First-principles data

| crystal | symmetry | system | theory | remark | result | measured |
|---|---|---|---|---|---|---|
| monoclinic hexavanadium tridecaoxide | C2/m | - | r2SCAN | - | particle elongation (Gibbs–Wulff construction) 1.19; flatness of the Wulff construction 1.65; area fraction of the dominant facet family in the Wulff shape 49 %; Wulff-shape surface energy Σγ_hkl A_hkl/ΣA_hkl 0.599 J/m²; E_f of a 5 nm nanoparticle -2.528 eV/atom; equilibrium morphology sphericity 0.82 | - |
| orthorhombic platinum digermanide | Pnnm | - | r2SCAN, at 300 K with vibrations | - | V(300 K) from r2SCAN with phonon contributions 17.97 Å^3/atom | volume 17.39 Å³/atom (diffraction) |
| double perovskite MoLa2LiO6 | - | - | r2SCANh | - | E_f -3.0 eV/atom | - |
| rhombohedral RhLa15Ba8O32 (21-31) surface | R-3m | - | r2SCAN | may be polar | specific surface energy 0.9 J/m² | - |
| monoclinic Sn2Mg2SbP3 | C2 | - | r2SCAN+rVV10 | - | E_f -0.3 eV/atom | - |
| rhombohedral Ni3S8 | R-3 | - | r2SCAN | - | shear modulus G 54 GPa; Young's modulus 130 GPa | - |
| monoclinic CdCu2SiSeS3 | Cm | - | r2SCAN, averaged at 300 K, over all directions | - | avg. m_h* 1.10 mₑ | - |
| cubic SnNi4Zr (331) surface | F-43m | - | r2SCAN | - | specific surface energy 1.8 J/m² | - |
| wolframite-type magnesium wolframate | - | - | r2SCAN | - | depth of the electron polaron state below the conduction band minimum 1.25 eV; self-trapping energy E_ST for electrons 0.39 eV | - |
| orthorhombic SnCu2Tl2Te4 (112) surface | Ibam | - | r2SCAN+rVV10 | - | specific surface energy 0.3 J/m² | - |
| orthorhombic GaDy3O6 | Cmc21 | - | r2SCAN, with faces that a learned potential relaxed and DFT didn't | - | formation energy of a 5 nm nanoparticle from MLIP-relaxed slabs (no DFT relaxation) -3.335 eV/atom | - |
| orthorhombic Sn3Ag2Sr3 (021) surface | Cmcm | - | r2SCAN+rVV10 | - | WF 2.5 eV | - |
| monoclinic Ti2La2SiO9 | P21/c | - | r2SCAN | - | shear modulus G 60 GPa; Young's modulus 156 GPa | - |
| Sr4PbAs4 | P-43n | (100) surface | r2SCAN+rVV10 | perhaps lowered by a distortion | specific surface energy 0.7 J/m² | - |
| tetragonal GaTi2Sb3 (112) surface | P-4m2 | - | r2SCAN | - | WF 4.5 eV | - |
| orthorhombic Ta2HfN4 (023) surface | Cmcm | - | r2SCAN | - | specific surface energy 1.4 J/m² | - |
| orthorhombic InTmRa2Se5 | Cmc21 | - | HSE06 | 4f levels left out | calculated lowest direct bandgap 2.05 eV | - |
| Ni3Si2 | Cmcm | interstitial N | r2SCAN | with the framework broken | binding energy E_b of one inserted N atom -1.26 eV | - |
| rhombohedral In3Se4 (0001) surface | R-3m | - | RPBE | - | H adsorption energy (RPBE) 0.96 eV | - |
| monoclinic VCaSiO5 | C2/c | - | r2SCAN+U | - | cell volume per atom 11 Å^3/atom | - |
| monoclinic palladous sulfate | C2/c | - | HSE06 | - | calculated lowest direct bandgap 3.15 eV; calculated SOC-corrected band gap 3.15 eV | - |
| tetragonal barium selenate | I41/a | - | HSE06 | - | calculated lowest direct bandgap 6.12 eV | - |
| triclinic RuBe8Cd31Te40 | P1 | - | r2SCAN+rVV10 | - | calculated band-gap energy 0.5 eV | - |
| Sr4CoNbO8 | Cmmm | - | r2SCAN | - | formation energy of a surface O vacancy 4.03 eV | - |